compound & space group & case & theory & remark & result & expt. \\
\hline
AlSb & F-43m & (110) surface, 17.4 Å film & PBE+D3(BJ) & - & ionization potential 4.66 eV & ionisation energy 5.22 eV ((110) face) \\
In3GaP3Sb & Pm & neutral In interstitial, 32-atom cell & HSE06 hybrid DFT & - & calculated gap between filled and empty levels 0.000 eV & - \\
niobium(III) nitride & #109 & (110) facet, 5.1 Å thick film & DFT (PBE) & - & electron affinity 2.87 eV & - \\
Pb3SnCs4I12 & #229 & - & PET-MAD-S 1.6 (machine-learned potential) & - & bulk modulus 15 GPa & - \\
diamond-cubic germanium & #227 & (111) facet, H-terminated 19.7 Å slab & DFT (PBE) & - & ionization potential 4.19 eV & - \\
Ni23B6 & Fm-3m & Pd substituting for Ni (next to 4 Ni), 1 in 23 & PET-OMat-S (machine-learned potential) & - & substitution energy -0.24 eV & - \\
Ga2SeS & P3m1 & - & SCAN & - & calculated smallest direct gap 1.455 eV & - \\
δ′-dititanium nitride & - & (110) facet, 10.2 Å thick film & PW91 & - & work function 2.63 eV & - \\
SiSn & #1 & neutral Sn self-interstitial, supercell of 24 atoms, under silicon-rich conditions & revPBE & doubtful: it includes the strain energy of another functional's geometry & formation energy 1.72 eV & - \\
In2Sc5YN8 & #160 & Si incorporated on the N sublattice (site 7 of 8), 1 of 24 replaced & SevenNet-0+D3(BJ) (machine-learned potential) & - & substitution energy 4.16 eV & - \\
lithium metaborate & #122 & (110) facet, 4.5 Å thick film & PBEsol+D3 & - & electron affinity 0.64 eV & - \\
L12 MnPt3 & Pm-3m & (111) surface, 11.2 Å film & DFT (PBEsol) & - & surface energy 2.01 J/m² & - \\
MoTaN2 & #164 & (10-10) facet, 10.0 Å thick film & DFT (PBE) & - & mean distance to the nearest neighbour 2.148 Å; distance between the film's outermost nuclei 8.802 Å; shortest distance between two atoms 2.098 Å & - \\
Pd2Cu3 & R-3m & - & PET-OMat-S (machine-learned potential) & - & shear modulus (Hill average) 54.62 GPa; Young's modulus (Hill average) 146.1 GPa; elastic constant C11 239.3 GPa; elastic constant C12 104.7 GPa; elastic constant C13 104.4 GPa; elastic constant C33 243.4 GPa & - \\
Mg3ZnO4 & Pm-3m & neutral O vacancy (next to 4 Mg and 2 Zn), 32-atom cell, from the pure elements & SevenNet-l3i5 (machine-learned potential) & - & formation energy 5.44 eV & - \\
indium monobromide & #63 & Cl incorporated on the Br sublattice, 1 of 12 replaced & HSE06@PBE & - & calculated widest gap near the Fermi level 1.489 eV; calculated gap between filled and empty levels 1.489 eV & undoped InBr (Cmcm): band gap 2.13 eV (single crystal, 2 K, wavelength-modulated absorption) \\
RuMoV2 & #225 & - & DFT (PBEsol) & - & density of states within about 0.2 eV of the Fermi level 0.524 states/eV per atom & - \\
LiNa7Se4 & #215 & - & DFT (PBE) & - & calculated band gap 2.11 eV & - \\
ZnHg4Te5 & #44 & (100) facet, 6.7 Å thick film & optB88-vdW & - & electron affinity 3.75 eV & - \\
MoW2S5Se & #8 & nanosheet, 1 monolayer & HSE06@PBE & doubtful & electron affinity 3.59 eV & - \\
MoW3S4Se4 & #1 & neutral vacant Se site (site 4 of 4), supercell of 24 atoms & PBE0@PBE & - & calculated widest gap near the Fermi level 1.550 eV; calculated gap between filled and empty levels 1.550 eV & - \\
W2NbTa & #10 & neutral vacant Nb site, supercell of 32 atoms & DFT (PBEsol) & - & mean outward shift of the defect site's first shell of neighbours -0.076 Å; largest shift of a host atom 0.112 Å & - \\
Mg3Sr3N4 & #10 & neutral H in an interstitial position, 30 atoms per supercell, pure elements as reference & DFT (PBE) & - & formation energy -0.52 eV & - \\
NiCo & #59 & (001) facet, 8.5 Å thick film & DFT (PBEsol) & - & density of states within about 0.2 eV of the Fermi level 1.301 states/eV per atom; spin polarisation near the Fermi level -78.10 %; largest spin moment on one atom 1.949 μB & - \\